First-principles data

With PET-OMat-S+D3(BJ) (machine-learned potential), we obtain for In2AlPAs2 (P3m1) (at 1.5 GPa) a volume of 25.0 Å³/atom. Calculations on PtRh₃Al intermetallic (Imm2, #44) with optPBE-vdW yield a volume of 14.5 Å³/atom. With GGA-PBEsol, we obtain for FeRu4In5 (P4/mmm) (at 2.5 GPa) a volume of 15.8 Å³/atom. Calculations on the cobalt germanide CoGe (P6₃/mmc, #194) (starting from the P63/mmc structure) with GGA-PBEsol yield a volume of 13.2 Å³/atom. With SCAN+rVV10, we obtain for B2 TiRu (under uniaxial strain of -1.5% in the [111] direction) a volume of 14.2 Å³/atom. Experiment gives unstrained TiRu (Pm-3m) a volume of 14.42 Å³/atom (diffraction). Calculations on the tin lead sulfide SnPb₂S₃ (P-3m1, #164) with GGA-PBEsol yield a volume of 25.0 Å³/atom. With MACE-MPA-0 (machine-learned potential), we obtain for Y3PdCd2 (P-3m1) a volume of 24.8 Å³/atom. With GGA-PBEsol, we obtain for NbRuCoIr (F-43m) a volume of 13.9 Å³/atom. With r²SCAN, we obtain for the barium uranium cobalt oxide Ba₂UCoO₆ (Fm-3m, #225) a volume of 14.5 Å³/atom. Calculations on Cu2ZnSnS3Se (Cc) with SG4 yield a volume of 20.2 Å³/atom. Calculations on FeGa₂Al₆ intermetallic (P-62m, #189) (two-up, one-down spin sequence) with r²SCAN (remark: doubtful) yield a volume of 15.6 Å³/atom. Calculations on Ca₂Au₂AsSb (P3m1, #156) (under biaxial strain of +2% in the (0001) plane) with r²SCAN yield a volume of 24.5 Å³/atom. With r²SCAN, we obtain for CaHg₃STe₃ (Amm2, #38) a volume of 35.2 Å³/atom. Calculations on HfOI₂ (R3m, #160) (pressurized to 1 GPa) with HSE06+D3 yield a volume of 23.1 Å³/atom. With GGA-PBEsol, we obtain for LaZnGa (P63mc) a volume of 22.2 Å³/atom. With EAM (force field), we obtain for PtCu₄Ni₂ intermetallic (P-1, #2) a volume of 11.5 Å³/atom.